Simulation summary

CrTaO4 in I41md was studied in r²SCAN+U, where its volume equals 10.9 Å^3/atom.
Within r²SCAN+rVV10, NiAs-type MgTe in P63/mmc is found to have a volume of 26.0 Å^3/atom. When MgTe (P63mc) is measured, the volume is 32.42 Å³/atom (diffraction).